First-principles data

ruthenium molybdenum silicide RuMo2Si2 (C2/m, monoclinic) / DFT (PBEsol) / V/N 14 A^3/atom
HfMgTi2Bi2 (I4mm) / DFT (r2SCAN) / V/N 22 A^3/atom
tin indium telluride Sn2In2Te5 (P3m1, trigonal), P3m1 ordering, 36% unlike pairs / rev-vdW-DF2 / V/N 32 A^3/atom
1T-VSe2, under 0.5 GPa pressure / r²SCAN+D3(BJ) / V/N 20 A^3/atom
lead mercury zinc sulfide Pb2HgZnS4 (R3m, rhombohedral) / DFT (PBEsol) / V/N 27 A^3/atom
L12 TiPd3 / EAM (force field) / V/N 16 A^3/atom; vs expt.: volume 13.94 Å³/atom (diffraction)
intermetallic Mn3PdNi4 (Pmm2, orthorhombic) / DFT (PBEsol) (remark: not the ground state; doubtful) / V/N 11 A^3/atom
lead zinc tin telluride PbZn2SnTe4 (Pmmm, orthorhombic) / PET-OMat-S (machine-learned potential) / V/N 30 A^3/atom
intermetallic Ru2NiSn (P4/mmm, tetragonal) / DFT (PBEsol) / V/N 14 A^3/atom
strontium bismuth oxide Sr3BiO6 (R-3, rhombohedral), +1% uniaxial strain parallel to [0001] / DFT-LDA / V/N 16 A^3/atom
Rb2GeBr2I2 (I4/mmm, tetragonal) / hybrid DFT (HSE06) / V/N 40 A^3/atom
Cd3HgS2Te2 (Pmm2, orthorhombic) / DFT (PBEsol) / V/N 29 A^3/atom